First-principles data

At the PBEsol level, hexagonal CeGa₂ [P6/mmm] shows a cell volume per atom of 21.3 A^3/atom.
According to PET-OMAD-S (machine-learned potential), Ti4HfCN4 [R3m] (-2.25% biaxial strain in the (0001) plane) has a cell volume per atom of 9.6 A^3/atom.
According to PBEsol, monoclinic HfN₇V₂Zr₄ [Cm] (ε_biax = +1% in the (001) plane) has a cell volume per atom of 11.0 A^3/atom.
At the optB88-vdW level, Ti3HfCN3 [R3m] shows a cell volume per atom of 10.3 A^3/atom.
According to PET-OMat-S (machine-learned potential), rhombohedral AlN₂Sc [R3m] has a cell volume per atom of 12.7 A^3/atom.
At the PET-OMat-S (machine-learned potential) level, hexagonal IrNiRu₂ [P-6m2] shows a cell volume per atom of 13.4 A^3/atom.
According to PBE, RhCo [R-3m] has a cell volume per atom of 12.9 A^3/atom.
At the MACE-MPA-0 (machine-learned potential) level, rhombohedral S₃SbSc [R3c] (P = 0.5 GPa) shows a cell volume per atom of 24.6 A^3/atom.
According to PET-OMAD-S (machine-learned potential), YGaAl2N4 [P-42m] (-0.5% uniaxial strain along [001]) has a cell volume per atom of 12.4 A^3/atom.
At the PBEsol level, trigonal AuSbSe₂ [P3m1] shows a cell volume per atom of 28.5 A^3/atom.
According to PET-OMAD-S (machine-learned potential), Hf3ZrS8 [I-42m] has a cell volume per atom of 20.0 A^3/atom.
According to PBE, hexagonal MoP (ε_[0001] = -0.8%, uniaxial) has a cell volume per atom of 14.5 A^3/atom. Experiment gives unstrained MoP (P-6m2) a volume of 14.35 Å³/atom (diffraction).